Fe3Si (Fm-3m), -4.5% uniaxial strain along [111], other dimensions held / DFT-PBEsol / density of states within about 0.2 eV of the Fermi level 0.999 states/eV per atom / mean Fermi velocity 1.661 10⁵ m/s / spin polarisation near the Fermi level 39.45 % / largest spin moment on one atom 2.389 μB / uniaxial stress, positive in tension -25.10 GPa [experiment: unstrained Fe3Si (DO3, Fm-3m): ordered moment 2.2 μB (for Fe, Fe [B] site, 8 Fe neighbours)]
Cu4Cl2IBr (I-4, No. 82) / r2SCAN+rVV10 / mean electron mass 0.22 electron masses
PbZnSe2 (P4/mmm) / SOGGA / volume 23 Å³ per atom
AgCu2GaTe4 (I-42m, No. 121) / SevenNet-0 (machine-learned potential) / shear modulus (Hill average) 7.11 GPa / Young's modulus (Hill average) 20.30 GPa / elastic constant C11 55.76 GPa / elastic constant C12 48.06 GPa / elastic constant C13 43.35 GPa / elastic constant C33 45.97 GPa
MgZnPbTiO6 (R3) / DFT-HSE06 (remark: doubtful: it includes the strain energy of another functional's geometry) / energy of formation -2.1 eV per atom
Pb2SeTe (Pmn21) / DFT (LDA) / energy of formation -0.4 eV per atom
TaNb2TiCo8 (P3m1) / DFT-PBEsol / lowest optical phonon at the zone centre (negative if imaginary) 39.91 cm⁻¹
Ti9In2GaN3 (P-3m1, No. 164) / DFT-r2SCAN / lattice constant a 5.907 Å / lattice constant c 7.138 Å / density 5.944 g/cm³ / mean distance to the nearest neighbour 2.247 Å
CdCu2I4 (I-42m, No. 121) / GFN1-xTB (tight binding) / bulk modulus 20 GPa
CaMgPF (P4/nmm, No. 129) / DFT-HSE06 / calculated smallest direct gap 2.365 eV
Ti2MoCu (Fm-3m, No. 225) / LAK / calculated band gap 0.0 eV
C3H3BrN2O3 (P2_1/m, No. 11) / HSE06+D3(BJ) / calculated band gap 4.2 eV
Ga2B3N5 (Cm, No. 8), -1.5% (010) biaxial strain / DFT-PBEsol / volume 8 Å³ per atom
RbMgCrI6 (P312) / PET-OMat-S (machine-learned potential) / energy of formation -1.0 eV per atom
cubic hafnium dioxide (Fm-3m, No. 225) / DFT-PBEsol / volume 11 Å³ per atom [experiment: volume 11.15 Å³/atom (diffraction)]
RbCuMnTe2 (I-4m2, No. 119), ε_[001] = +2.4%, uniaxial / DFT-HSE06 / net moment 1.0 μB per atom
BaNiPdP4 (I-4m2, No. 119), under uniaxial strain of -1.5% in the [100] direction, other dimensions fixed / DFT-HSE06 / calculated band gap 0.0 eV
Ni8Zn (I4/mmm, No. 139), ε_[110] = -1%, uniaxial / SOGGA / density of states within about 0.2 eV of the Fermi level 1.567 states/eV per atom / spin polarisation near the Fermi level -69.46 % / largest spin moment on one atom 0.493 μB
NbPt3S3Se5 (P3m1, No. 156), ε_[0001] = +1.5%, uniaxial / r2SCAN+D3(BJ) / mean transverse strain -0.154 %
Li14P2N6O3 (P-3), +2.4% biaxial strain in the (0001) plane, other dimensions held / TPSS / mean electron mass 0.59 electron masses
fcc argon (Fm-3m, No. 225) / rVV10 / mean electron mass 0.54 electron masses [experiment: electron mass 0.45 m_e (solid, from Wannier series of methyl iodide impurity, impurity absorption spectra)]
CeZnIn (P6_3/mmc, No. 194), +2.25% (11-20) biaxial strain / DFT-r2SCAN (remark: doubtful: it relaxed to a cell whose proportions differ from the given one's by over 8%) / net moment 0.4 μB per atom
Sb2PTe3 (Cm, No. 8), ε_[001] = +1%, uniaxial / rVV10 (remark: doubtful: the cells may differ in a second way, such as a distortion that only some of them made, so their differences needn't come from the stated change) / energy relative to the unstrained cell -0.660 meV/atom / uniaxial stress, positive in tension 0.382 GPa
WAl3 (I4/mmm, No. 139) / RPA@r2SCAN / energy of formation -0.1 eV per atom